Simulation summary

rev-vdW-DF2 gives indium sulfide (InS) (#12) (-1% biaxial strain in the (001) plane) a mean electron effective mass of 0.29 electron masses. In the lab, unstrained InS (orthorhombic, Pnnm) shows an electron mass of 0.4 m_e.
DFT-PBE predicts that Hf2ZrTi2N5 (R-3m) (+1.5% uniaxial strain along [0001]) has a density of states within about 0.2 eV of the Fermi level of 0.403 states/eV per atom, an energy relative to the unstrained cell of 2.497 meV/atom and a uniaxial stress, positive in tension of 5.042 GPa.
PET-OMAD-S (machine-learned potential) gives Au2In3Sb (R3m) a formation energy of -0.17 eV per atom.
DFT-PBEsol predicts that TiMo6 intermetallic (#69) (-2.4% biaxial strain in the (010) plane, other dimensions held) has a mean distance to the nearest neighbour of 2.632 Å, a shortest distance from Mo to its first shell of neighbours of 2.623 Å and a longest distance from Mo to its first shell of neighbours of 2.702 Å.
DFT (LDA) gives PbCl2 (P63mc) (remark: doubtful: it relaxed to a cell whose proportions differ from the given one's by over 8%) a lowest optical phonon at the zone centre (negative if imaginary) of 30.51 cm⁻¹.
HSE06@PBE predicts that ordered CdSe0.2Te0.8 (#44) has a calculated band gap of 1.19 eV. As measured, CdSe0.2Te0.8 (alloy, F-43m) has a band gap of 1.43 eV (photoluminescence).
hybrid DFT (HSE06) predicts that ordered BaZr0.5Ti0.5O3 (#123) (+2% uniaxial strain along [001], other dimensions held) has a calculated smallest direct gap of 3.697 eV.
DFT-PBEsol gives indium aluminum antimonide (InAl2Sb3) (#156) (-0.5% uniaxial strain along [0001]) a lattice constant a of 4.450 Å, a lattice constant c of 10.82 Å, a density of 4.779 g/cm³, a mean distance to the nearest neighbour of 2.685 Å, a shortest distance from Sb to its first shell of neighbours of 2.652 Å and a longest distance from Sb to its first shell of neighbours of 2.808 Å.